Simulation summary

According to r2SCAN, NdSn₄As₅ in R3̄m has a heat of formation of -0.34 eV per atom.
At the PBE level, BaBeSe₂ in C2/c shows a heat of formation of -1.37 eV per atom.
According to r2SCAN, RbSnBr3 in Pnma has a heat of formation of -1.32 eV per atom.
At the r2SCAN+U level, KMnF₅ in Immm shows a heat of formation of -2.71 eV per atom.
At the r2SCAN+rVV10 level, Ta2SeI6 in P-1 shows a heat of formation of -0.58 eV per atom.
At the r2SCAN+U level, CaFeVO₄ in Pnma shows a heat of formation of -2.48 eV per atom.
At the r2SCAN+U level, Sr5Co2Fe2O11 in Immm shows a heat of formation of -2.32 eV per atom.
At the r2SCAN level, MnCo3Ge2 in P-3m1 shows a heat of formation of -0.19 eV per atom.
At the HSE06 level, delafossite LaCuO2 in R-3m shows a heat of formation of -2.43 eV per atom.
At the r2SCAN level, CaCdMn2O6 in Pmn21 shows a heat of formation of -2.15 eV per atom.
At the r2SCAN level, LiBaRh in R3̄m shows a heat of formation of -0.04 eV per atom.
According to r2SCAN+U, K₂VF₅ in P4/mmm has a heat of formation of -3.18 eV per atom.
According to r2SCAN, Be(BF₄)F in P2₁2₁2₁ has a heat of formation of -3.21 eV per atom.
According to r2SCAN+U+rVV10, Na3Cr4F12 in R-3 has a heat of formation of -2.85 eV per atom.
According to r2SCAN+rVV10, Cu₂UCl₆ in P6̄2m has a heat of formation of -1.41 eV per atom.
According to r2SCAN+rVV10, K₂CuBe₃P₃ in P6₃mc has a heat of formation of -0.43 eV per atom.
According to PBE, RbAgHfTe3 in P21/m has a heat of formation of -0.77 eV per atom.
According to PBEsol, L21 HfMnRh₂ has a heat of formation of -0.55 eV per atom.
At the r2SCAN level, Ba2Cr2N5 in R-3m shows a heat of formation of -0.87 eV per atom.
At the r2SCAN+rVV10 level, AgAuIn₂Te₄ in Pbam shows a heat of formation of -0.28 eV per atom.
As measured, BaC2 (I4/mmm) has a formation enthalpy of -17.7 kcal/mol, or -0.256 eV/atom (298 K). At the r2SCAN+rVV10 level, tetragonal BaC₂ shows a heat of formation of -0.08 eV per atom.
At the HSEsol level, CuCd2InSe4 in I-42m shows a heat of formation of -0.65 eV per atom.
At the r2SCAN level, CaEuRu₄P₄ in P4/mmm shows a heat of formation of -1.05 eV per atom.
At the HSE06+D3 level, NbS₂I₂ in C2/m shows a heat of formation of -0.75 eV per atom.
In the lab, KOH (P21/m) shows a formation enthalpy of -424.7 kJ/mol (298 K). According to r2SCAN, KOH in P4/nmm has a heat of formation of -1.40 eV per atom.
Measurements on TbTe3 (Cmcm) find a formation enthalpy of -386.7 kJ/mol (powder, 298 K, EMF of concentration cells). At the r2SCAN+rVV10 level, TbTe₃ in Cmcm shows a heat of formation of -1.10 eV per atom.
At the HSE06 level, ThZrO₄ in C2/c shows a heat of formation of -3.77 eV per atom.
According to r2SCAN, Na₅AuAs₂ in R3̄m has a heat of formation of -0.57 eV per atom.
At the r2SCAN+D3 level, Bi₂Se₂ICl in P2₁/m shows a heat of formation of -0.63 eV per atom.
According to r2SCAN, Th2Ni3S2 in P21/m has a heat of formation of -1.20 eV per atom.
At the r2SCAN+rVV10 level, NaCaBi in F4̄3m shows a heat of formation of -0.81 eV per atom.
At the r2SCAN level, LiLuSn₂N₄ in P2/m shows a heat of formation of -0.56 eV per atom.